Ba2SnTiO6 [Fm-3m] by DFT-r2SCAN → calculated band-gap energy 3.32 eV
NaH$_6$TeO$_6$F [R3, No. 146], -2.4% strain along [0001], no Poisson relaxation by HSE06@PBE → calculated band-gap energy 5.54 eV
Cd$_2$Ga$_2$O$_5$ [P-3m1, No. 164], P = 4 GPa by PBE0@PBE → calculated band-gap energy 2.69 eV
tetragonal tungstia [P4/ncc, No. 130] by HSE06@PBE → calculated band-gap energy 2.37 eV [experimental value: WO3 (monoclinic, P21/c): band gap 2.8 eV]
Mg4TiSiO8 [P3m1] by HSEsol → calculated band-gap energy 6.22 eV
CaMgF$_4$ [P4/mmm, No. 123], (100) plane strained biaxially by -2% by PBE0@PBE → calculated band-gap energy 9.21 eV
ordered Ta$_{0.5}$Nb$_{0.5}$MoS$_4$ [Imm2, No. 44] by rev-vdW-DF2 → calculated band-gap energy 0.00 eV
Sn4S5Se3 [Cm] by DFT-PBE → calculated band-gap energy 0.55 eV [experimental value: SnS1.25Se0.75 (alloy, P-3m1): optical gap 1.71 eV (300 K, piezoreflectance)]
Ba$_3$ZrTi$_2$O$_9$ [Cmmm, No. 65] by DFT-PBEsol → calculated band-gap energy 1.97 eV
Si8CGe7 [C2], +1.5% biaxial strain in the (001) plane, other dimensions held by HSE06@PBE → calculated band-gap energy 0.90 eV
lautite (CuAsS) [Pnma], +1% biaxial strain in the (010) plane by DFT-r2SCAN (remark: doubtful: the gap is so narrow that the bands may be crossed or inverted) → calculated band-gap energy 0.06 eV
GeSn3O4 [Cm], at 2 GPa by r2SCAN+rVV10 → calculated band-gap energy 1.51 eV